* MgKRbH4(100) surface in I4mm, 6.1 Å thick: DFT-LDA (remark: doubtful: it includes the strain energy of another functional's geometry) surface energy 0.5 J/m2
* Hf4C2SbTe in P-6m2: rVV10 density of states within about 0.4 eV of the Fermi level 0.346 states/eV per atom
* Al2Ga4N5P in Cm, substitutional S impurity at the P site, site fraction 1/6: optPBE-vdW (remark: doubtful: it includes the strain energy of another functional's geometry) substitution energy -0.7 eV
* HgCdMgS3(010) surface in Imm2, 4.1 Å thick: GGA-PBEsol electron affinity 4.0 eV
* AlGa4InAs6 in Pm, neutral Ga-on-Al antisite, 48 atoms per supercell: HSE06 hybrid DFT calculated widest gap near the Fermi level 1.141 eV, calculated gap between filled and empty levels 1.141 eV
* AgHg3SbO6 in R-3c: r2SCAN meta-GGA elastic constant C44 21.57 GPa, Poisson's ratio (Hill average) 0.305, longitudinal speed of sound in a polycrystal 3.146 km/s, transverse speed of sound in a polycrystal 1.666 km/s, elastic Debye temperature 222.8 K
* Nb, substitutional Cr impurity, site fraction 1/32: SevenNet-l3i5 (machine-learned potential) substitution energy 0.7 eV
* HfTiN2 in C2/m, (100) surface, 9.3 Å film: r2SCAN meta-GGA work function 3.4 eV
* AlInAsSb(11-20) surface in P3m1, 6.5 Å thick: HLE16 calculated band gap 1.2 eV
* Te4O6ClF3 in P1: r2SCAN+D3(BJ) mean electron mass 0.89 m_e
* Mg2La3In in P4/mmm: GGA-PBEsol density of states within about 0.2 eV of the Fermi level 1.143 states/eV per atom
* BiGa3Pt4Sr2 in C222, substitutional Sn impurity at the Ga site (4-fold site), site fraction 1/9: BLYP density of states within about 0.4 eV of the Fermi level 0.422 states/eV per atom
* Co6ScGe4Si2 in P6/mmm: GGA-PBEsol calculated band gap 0.0 eV
* Ni2PdPt, film with its surfaces parallel to the (11-20) planes, ~8 Å thick, outermost Pd replaced by Zn: optB88-vdW density of states within about 0.2 eV of the Fermi level 1.397 states/eV per atom, spin polarisation near the Fermi level -64.40 %, largest spin moment on one atom 0.792 μB
* Cu2MgCaP2(11-20) surface in P-3m1, 5.9 Å thick: HSE06 hybrid DFT electron affinity 3.5 eV
* α-quartz SiO2 in P3_221, substitutional Na impurity at the Si site, site fraction 1/9: PBEsol+SOC net spin moment of the cell 1 μB, largest spin moment on one atom 0.383 μB, largest orbital moment on one atom, in size 0.002 μB
* SnGe8Si3 in C2: HSE06 hybrid DFT calculated widest gap near the Fermi level 0.838 eV, calculated gap between filled and empty levels 0.838 eV
* InGaAs2(110) surface in Pmc2_1, 10.7 Å thick: DFT-LDA calculated smallest direct gap 0.649 eV; vs expt.: bulk Ga0.5In0.5As (alloy, F-43m): band gap = 0.81 eV
* SrThCl6 in R-3: SOGGA (remark: doubtful: it includes the strain energy of another functional's geometry) energy of formation -2.2 eV/atom
* ScYSe2 in P-3m1, neutral Se vacancy defect, 36 atoms per supercell: TM density of states within about 0.4 eV of the Fermi level 0.683 states/eV per atom
* CdMg2CaSe4 in I4/mmm: DFT-LDA volume 22 Å³/atom
* GeSi5 in R3, neutral Si vacancy defect (site 5 of 6), 48 atoms per supercell: r2SCAN meta-GGA (remark: doubtful) net spin moment of the cell 0.248 μB, largest spin moment on one atom 0.017 μB
* BiSnInMg(110) surface in P4mm, 14.6 Å thick: r2SCAN+SOC (remark: doubtful: it includes the strain energy of another functional's geometry) surface energy 0.3 J/m2
* rock-salt SrS(110) surface, 10.6 Å thick: HSE06 hybrid DFT calculated band gap 2.9 eV; vs expt.: bulk SrS (Fm-3m): band gap = 4.1 eV